Computed values

At the DFT (LDA) level, fluorite TiO2 (Fm-3m) (remark: without LO-TO splitting) shows a highest optical phonon frequency at Γ of 601 cm-1. Measurements on TiO2 (rutile, P42/mnm) find a highest zone-centre phonon of 826 cm⁻¹ (Raman).

At the DFT-r2SCAN level, LaMn2AlGaSi (P4mm) (remark: doubtful: it relaxed to a cell whose proportions differ from the given one's by over 8%; without LO-TO splitting) shows a highest optical phonon frequency at Γ of 511 cm-1.

According to DFT-HSE06, AgCuAl2 (R3m) (remark: without LO-TO splitting) has a highest optical phonon frequency at Γ of 281 cm-1.

At the DFT-r2SCAN level, SrCuN (P42/mmc) (remark: without LO-TO splitting) shows a highest optical phonon frequency at Γ of 630 cm-1.

At the DFT-r2SCAN level, RbLiTeF6 (P312) (remark: without LO-TO splitting) shows a highest optical phonon frequency at Γ of 514 cm-1.

According to DFT-r2SCAN, CdCN2 (I-42d) (+0.75% biaxial strain in the (100) plane) (remark: without LO-TO splitting) has a highest optical phonon frequency at Γ of 2073 cm-1.

According to DFT-PBEsol, MoCoP (P-62m) (remark: without LO-TO splitting) has a highest optical phonon frequency at Γ of 433 cm-1.

According to DFT-HSE06, MoPt4 (I4/m) (remark: without LO-TO splitting) has a highest optical phonon frequency at Γ of 177 cm-1.

At the DFT-PBEsol level, CdIn2SiO6 (R-3) (remark: without LO-TO splitting) shows a highest optical phonon frequency at Γ of 712 cm-1.

At the DFT-r2SCAN level, ordered Mg0.25Cd0.5Zn0.25S (R3m) (remark: without LO-TO splitting) shows a highest optical phonon frequency at Γ of 378 cm-1.

According to PET-OMAD-S (machine-learned potential), Al2AsSb (R-3m) (remark: without LO-TO splitting) has a highest optical phonon frequency at Γ of 280 cm-1.

At the DFT-HSE06 level, Sc3Te2Se (P-3m1) (remark: without LO-TO splitting) shows a highest optical phonon frequency at Γ of 248 cm-1.

According to DFT-r2SCAN, PbCd2S3 (Imm2) (+4.5% uniaxial strain along [001]) (remark: without LO-TO splitting) has a highest optical phonon frequency at Γ of 285 cm-1.

According to DFT-PBEsol, InI (Cmcm) (remark: without LO-TO splitting) has a highest optical phonon frequency at Γ of 88 cm-1.

At the DFT-PBEsol level, RbLaIn2Cl6 (R3) (-0.8% biaxial strain in the (10-10) plane) (remark: without LO-TO splitting) shows a highest optical phonon frequency at Γ of 241 cm-1.

According to PET-OMat-S (machine-learned potential), MgPb2Ge2S5 (R3m) (remark: without LO-TO splitting) has a highest optical phonon frequency at Γ of 293 cm-1.